First-principles data

1. rhombohedral bismuth iodide, nanosheet, 2 layers: HSE06@PBE calculated band gap 3.18 eV [observed: BiI3 (6-layer polytype, R-3): band gap = 2.8 eV (film, 1 layer, scanning tunnelling spectroscopy)]
2. Nb1 Se8 W3 (space group Pmm2): PBE+D3(BJ) a-axis lattice constant 3.317 Å, unit-cell edge length b 12.65 Å, unit-cell edge length c 5.746 Å
3. rhombohedral BiFeO3 (space group R3c): r2SCAN (remark: not the ground state) largest local magnetic moment (spin contribution) 4.129 μB [observed: ordered moment = 3.8 μB (for Fe, approximate)]
4. Cl6 Ge1 Pb1 (space group P312): r²SCAN+D3(BJ) calculated band gap 2.39 eV